HSEsol run on TiFeSi in Pnma, neutral Si vacancy (V_Si), 24 atoms per supercell finished: density of states within about 0.4 eV of the Fermi level = 0.300 states/eV per atom
PBEsol+DMFT run on FeIr2Pt in I-4m2 finished: largest lasting moment of a d shell in the paramagnet = 1.972 μB, largest instantaneous moment of a d shell = 2.482 μB, mass enhancement of the quasiparticles = 2.918
MACE-MPA-0 (machine-learned potential) run on AgSnBi in R-3m finished: volume = 30 Å³/atom
rVV10 run on FeTa2S6 in C2/m, 2D form, 2 ML finished: calculated band gap = 0.0 eV
r2SCAN+SOC run on Hf2VTa2C5 in Cm finished: calculated band gap = 0.0 eV
HSE run on (001)-oriented GaSb surface in P42/mnm, 8.7 Å thin film finished: electron affinity = 3.9 eV [observed: GaSb (F-43m): electron affinity 4.06 eV (approximate value)]
r²SCAN run on (010)-oriented Nb3V5 surface in Cmmm, 11.1 Å thin film finished: surface energy = 2.4 J/m2
vdW-DF2 run on CuVO3 in Cm, (010) surface, 9.4 Å film finished: electron affinity = 5.3 eV
MACE-MPA-0 (machine-learned potential) run on Pt4NiAg in P4/mmm (remark: without LO-TO splitting) finished: highest zone-center phonon = 224 cm-1
HSE run on Ba2SiO2S2 in P21/m, As substituting for S (5-fold site), 1 in 8 finished: substitution energy = 3.1 eV
GGA-PBEsol run on TiGe2O6 in C222 finished: mean electronic relative permittivity = 2.958, long-wavelength refractive index (mean over directions) = 1.720
r2SCANh run on chalcopyrite CuGaS2 finished: calculated widest gap near the Fermi level = 2.034 eV, calculated gap between filled and empty levels = 2.034 eV [observed: band gap 2.43 eV (chalcopyrite)]
r2SCAN+D3(BJ)-ATM run on Y3PtAuAgIn3 in P3 finished: density of states within about 0.4 eV of the Fermi level = 0.391 states/eV per atom
HSE run on IrCu3 in P63/mmc finished: density of states within about 0.2 eV of the Fermi level = 0.506 states/eV per atom
r²SCAN run on Ba3Ga2Si2 in Immm, neutral Si vacancy (V_Si), 35 atoms per supercell finished: mean outward shift of the defect site's first shell of neighbours = 0.041 Å, largest shift of a host atom = 0.100 Å
r2SCAN+D3(BJ)-ATM run on Rb2PoBr6 in I4/m, neutral Br vacancy (V_Br) (3-fold site), 36 atoms per supercell finished: calculated widest gap near the Fermi level = 1.226 eV, calculated gap between filled and empty levels = 0.958 eV
GGA-PBEsol run on Cr3Si-type Ti3Pt, Ga atom occupying a Ti lattice site (Ga_Ti), substituted fraction x = 1/24 finished: substitution energy = -0.1 eV
r²SCAN run on Ti4SiC2Sb in P-6m2 finished: formation energy = -0.8 eV/atom
optPBE-vdW run on Mg3WO6 in R-3, S atom occupying an O lattice site (S_O) (site 1 of 2), 4.17% S-doped finished: calculated widest gap near the Fermi level = 2.635 eV, calculated gap between filled and empty levels = 2.635 eV
GGA-PBEsol run on (11-20)-oriented LaZrNi2Ge2 surface in P-3m1, 4.2 Å thin film finished: density of states within about 0.2 eV of the Fermi level = 1.028 states/eV per atom
HSE run on La6SnBi in P4/mmm, neutral La vacancy (V_La) (next to 4 Bi and 8 La), 32-atom cell, μ_i = μ_i(pure element) (remark: doubtful: it includes the strain energy of another functional's geometry) finished: formation energy = 0.8 eV
r²SCAN run on (11-20)-oriented CaLaPd4Ga2 surface in P-6m2, 4.4 Å thin film finished: mean distance to the nearest neighbour = 2.564 Å, distance between the film's outermost nuclei = 2.513 Å, shortest distance between two atoms = 2.468 Å
HISS run on (010)-oriented CaBiO3 surface in P21/c, 6.0 Å thin film finished: calculated band gap = 2.7 eV
BEEF-vdW run on Sc2CrPt9 in P4/mmm, Mn atom occupying a Sc lattice site (Mn_Sc), substituted fraction x = 1/4 (remark: doubtful: it includes the strain energy of another functional's geometry) finished: substitution energy = 2.6 eV